[r2SCAN] Sc3Pd2Cu (space group P4/mmm): rigidity modulus = 43.9 GPa, elastic modulus = 116 GPa, Poisson's ratio σ = 0.33, mass per unit volume = 6.48 g/cm^3, bulk modulus under hydrostatic loading = 112 GPa, universal anisotropy index (5G_V/GR + KV/KR − 6) = 0.04
[r2SCAN] ZrRh2Ir (space group P4/mmm): rigidity modulus = 135 GPa, elastic modulus = 343 GPa, Poisson's ratio σ = 0.27, mass per unit volume = 13.3 g/cm^3, bulk modulus under hydrostatic loading = 249 GPa, universal anisotropy index (5G_V/GR + KV/KR − 6) = 0.47
[r2SCAN] cubic scandium oxide: rigidity modulus = 86.8 GPa, elastic modulus = 225 GPa, Poisson's ratio σ = 0.29, mass per unit volume = 3.85 g/cm^3, bulk modulus under hydrostatic loading = 182 GPa, universal anisotropy index (5G_V/GR + KV/KR − 6) = 0.03 [measured: shear modulus 90.52 GPa (sonic resonance), Young's modulus 220 GPa (cubic, 293 K), Poisson's ratio 0.288 (polycrystal, 99.8% dense, ultrasonic pulse-echo), density 3.8 g/cm³, bulk modulus 154 GPa]
[r2SCAN+rVV10] Cu(NH3)Cl (space group I2_13): rigidity modulus = 9.1 GPa, elastic modulus = 24.3 GPa, Poisson's ratio σ = 0.33, mass per unit volume = 2.73 g/cm^3, bulk modulus under hydrostatic loading = 24.5 GPa, universal anisotropy index (5G_V/GR + KV/KR − 6) = 1.1
[r2SCAN] Mg2CuAu4In (space group R-3m): rigidity modulus = 18.6 GPa, elastic modulus = 52.7 GPa, Poisson's ratio σ = 0.42, mass per unit volume = 12.2 g/cm^3, bulk modulus under hydrostatic loading = 107 GPa, universal anisotropy index (5G_V/GR + KV/KR − 6) = 27
[r2SCAN+U] MnSn2F6 (space group C2/c): rigidity modulus = 11.0 GPa, elastic modulus = 25.0 GPa, Poisson's ratio σ = 0.14, mass per unit volume = 4.15 g/cm^3, bulk modulus under hydrostatic loading = 11.1 GPa, universal anisotropy index (5G_V/GR + KV/KR − 6) = 0.57
[r2SCAN] Ca2Ni3ZnAs4 (space group P-4m2): rigidity modulus = 38.1 GPa, elastic modulus = 101 GPa, Poisson's ratio σ = 0.33, mass per unit volume = 6.12 g/cm^3, bulk modulus under hydrostatic loading = 97.7 GPa, universal anisotropy index (5G_V/GR + KV/KR − 6) = 0.13
[r2SCAN] V-phase Ti4Ni4Si7: rigidity modulus = 112 GPa, elastic modulus = 279 GPa, Poisson's ratio σ = 0.25, mass per unit volume = 5.39 g/cm^3, bulk modulus under hydrostatic loading = 184 GPa, universal anisotropy index (5G_V/GR + KV/KR − 6) = 0.04
[r2SCAN] Ag6AuF12 (space group P-1): rigidity modulus = 9.2 GPa, elastic modulus = 25.8 GPa, Poisson's ratio σ = 0.41, mass per unit volume = 6.15 g/cm^3, bulk modulus under hydrostatic loading = 43.8 GPa, universal anisotropy index (5G_V/GR + KV/KR − 6) = 2.7
[r2SCAN] MgCrFe2B4 (space group Pmmm): rigidity modulus = 136 GPa, elastic modulus = 320 GPa, Poisson's ratio σ = 0.17, mass per unit volume = 5.28 g/cm^3, bulk modulus under hydrostatic loading = 162 GPa, universal anisotropy index (5G_V/GR + KV/KR − 6) = 0.13
[r2SCAN+rVV10] Sr4GeAs4 (space group P4_2/nmc): rigidity modulus = 28.4 GPa, elastic modulus = 70.8 GPa, Poisson's ratio σ = 0.25, mass per unit volume = 4.59 g/cm^3, bulk modulus under hydrostatic loading = 46.8 GPa, universal anisotropy index (5G_V/GR + KV/KR − 6) = 0.22
[r2SCAN] Ni3InN (space group Pm-3m): rigidity modulus = 72.3 GPa, elastic modulus = 194 GPa, Poisson's ratio σ = 0.34, mass per unit volume = 8.96 g/cm^3, bulk modulus under hydrostatic loading = 203 GPa, universal anisotropy index (5G_V/GR + KV/KR − 6) = 0.12
[r2SCAN] NiPd6Zn2 (space group Fmmm): rigidity modulus = 56.3 GPa, elastic modulus = 152 GPa, Poisson's ratio σ = 0.35, mass per unit volume = 10.8 g/cm^3, bulk modulus under hydrostatic loading = 169 GPa, universal anisotropy index (5G_V/GR + KV/KR − 6) = 1.6
[r2SCAN] Ba3ZrRuO7 (space group I4mm): rigidity modulus = 66.2 GPa, elastic modulus = 169 GPa, Poisson's ratio σ = 0.27, mass per unit volume = 6.50 g/cm^3, bulk modulus under hydrostatic loading = 125 GPa, universal anisotropy index (5G_V/GR + KV/KR − 6) = 0.24
[r2SCAN+rVV10] Ag2CdSnSe2S2 (space group C2): rigidity modulus = 12.4 GPa, elastic modulus = 34.7 GPa, Poisson's ratio σ = 0.39, mass per unit volume = 5.40 g/cm^3, bulk modulus under hydrostatic loading = 54.8 GPa, universal anisotropy index (5G_V/GR + KV/KR − 6) = 1.2
[r2SCAN+rVV10] Rb3NiO2 (space group P4_2/mnm): rigidity modulus = 12.7 GPa, elastic modulus = 33.7 GPa, Poisson's ratio σ = 0.33, mass per unit volume = 4.11 g/cm^3, bulk modulus under hydrostatic loading = 30.5 GPa, universal anisotropy index (5G_V/GR + KV/KR − 6) = 1.5
[r2SCAN] Mg2Pt3Au3 (space group Pmmm): rigidity modulus = 63.4 GPa, elastic modulus = 169 GPa, Poisson's ratio σ = 0.33, mass per unit volume = 15.8 g/cm^3, bulk modulus under hydrostatic loading = 166 GPa, universal anisotropy index (5G_V/GR + KV/KR − 6) = 0.53
[r2SCAN+U] TiV3O8 (space group Cc): rigidity modulus = 61.5 GPa, elastic modulus = 164 GPa, Poisson's ratio σ = 0.34, mass per unit volume = 3.92 g/cm^3, bulk modulus under hydrostatic loading = 168 GPa, universal anisotropy index (5G_V/GR + KV/KR − 6) = 0.19
[r2SCAN] La2ReO5 (space group I4/m): rigidity modulus = 60.9 GPa, elastic modulus = 160 GPa, Poisson's ratio σ = 0.32, mass per unit volume = 7.49 g/cm^3, bulk modulus under hydrostatic loading = 145 GPa, universal anisotropy index (5G_V/GR + KV/KR − 6) = 0.28
[r2SCAN] BaSr3Bi4O12 (space group P1): rigidity modulus = 53.1 GPa, elastic modulus = 138 GPa, Poisson's ratio σ = 0.31, mass per unit volume = 7.51 g/cm^3, bulk modulus under hydrostatic loading = 118 GPa, universal anisotropy index (5G_V/GR + KV/KR − 6) = 0.15
[r2SCAN+U] hexagonal cesium manganese fluoride: rigidity modulus = 25.9 GPa, elastic modulus = 67.3 GPa, Poisson's ratio σ = 0.30, mass per unit volume = 4.79 g/cm^3, bulk modulus under hydrostatic loading = 55.8 GPa, universal anisotropy index (5G_V/GR + KV/KR − 6) = 0.02
[r2SCAN] SrZnGa (space group C2/m): rigidity modulus = 28.2 GPa, elastic modulus = 69.6 GPa, Poisson's ratio σ = 0.23, mass per unit volume = 5.24 g/cm^3, bulk modulus under hydrostatic loading = 42.7 GPa, universal anisotropy index (5G_V/GR + KV/KR − 6) = 0.68
[r2SCAN] Ag3GeS4 (space group I-42m): rigidity modulus = 13.5 GPa, elastic modulus = 37.9 GPa, Poisson's ratio σ = 0.40, mass per unit volume = 4.87 g/cm^3, bulk modulus under hydrostatic loading = 62.6 GPa, universal anisotropy index (5G_V/GR + KV/KR − 6) = 1.4
[r2SCAN] Au3ScO6 (space group P-1): rigidity modulus = 39.3 GPa, elastic modulus = 106 GPa, Poisson's ratio σ = 0.35, mass per unit volume = 9.01 g/cm^3, bulk modulus under hydrostatic loading = 88.5 GPa, universal anisotropy index (5G_V/GR + KV/KR − 6) = 9.2
[r2SCAN] La2Mg2Zn15 (space group R-3m): rigidity modulus = 54.7 GPa, elastic modulus = 133 GPa, Poisson's ratio σ = 0.22, mass per unit volume = 6.77 g/cm^3, bulk modulus under hydrostatic loading = 79.5 GPa, universal anisotropy index (5G_V/GR + KV/KR − 6) = 0.04
[r2SCAN] V2CoNi (space group P4/mmm): rigidity modulus = 85.6 GPa, elastic modulus = 227 GPa, Poisson's ratio σ = 0.32, mass per unit volume = 7.86 g/cm^3, bulk modulus under hydrostatic loading = 212 GPa, universal anisotropy index (5G_V/GR + KV/KR − 6) = 2.3
[r2SCAN] Y12Zn6Sn (space group Im-3): rigidity modulus = 17.8 GPa, elastic modulus = 48.2 GPa, Poisson's ratio σ = 0.35, mass per unit volume = 5.19 g/cm^3, bulk modulus under hydrostatic loading = 54.1 GPa, universal anisotropy index (5G_V/GR + KV/KR − 6) = 0.91
[r2SCAN] Sc8Ge3PS4 (space group R-3m): rigidity modulus = 59.8 GPa, elastic modulus = 147 GPa, Poisson's ratio σ = 0.23, mass per unit volume = 3.98 g/cm^3, bulk modulus under hydrostatic loading = 89.3 GPa, universal anisotropy index (5G_V/GR + KV/KR − 6) = 0.32
[r2SCAN] Ti10MnSb5 (space group I422): rigidity modulus = 65.4 GPa, elastic modulus = 166 GPa, Poisson's ratio σ = 0.27, mass per unit volume = 6.55 g/cm^3, bulk modulus under hydrostatic loading = 119 GPa, universal anisotropy index (5G_V/GR + KV/KR − 6) = 0.39
[r2SCAN] SrAgGa6 (space group P4/mmm): rigidity modulus = 22.5 GPa, elastic modulus = 60.3 GPa, Poisson's ratio σ = 0.34, mass per unit volume = 6.29 g/cm^3, bulk modulus under hydrostatic loading = 61.2 GPa, universal anisotropy index (5G_V/GR + KV/KR − 6) = 0.44
[r2SCAN] α-copper molybdate (space group P-1): rigidity modulus = 22.0 GPa, elastic modulus = 58.4 GPa, Poisson's ratio σ = 0.32, mass per unit volume = 4.29 g/cm^3, bulk modulus under hydrostatic loading = 48.3 GPa, universal anisotropy index (5G_V/GR + KV/KR − 6) = 1.6 [measured: CuMoO4 (γ, P-1): bulk modulus 62 GPa (second-order Birch-Murnaghan fit, B' fixed at 4, high-pressure powder XRD)]
[r2SCAN] Ca2Ni4IrGe3 (space group P-4m2): rigidity modulus = 37.1 GPa, elastic modulus = 101 GPa, Poisson's ratio σ = 0.36, mass per unit volume = 7.53 g/cm^3, bulk modulus under hydrostatic loading = 119 GPa, universal anisotropy index (5G_V/GR + KV/KR − 6) = 0.58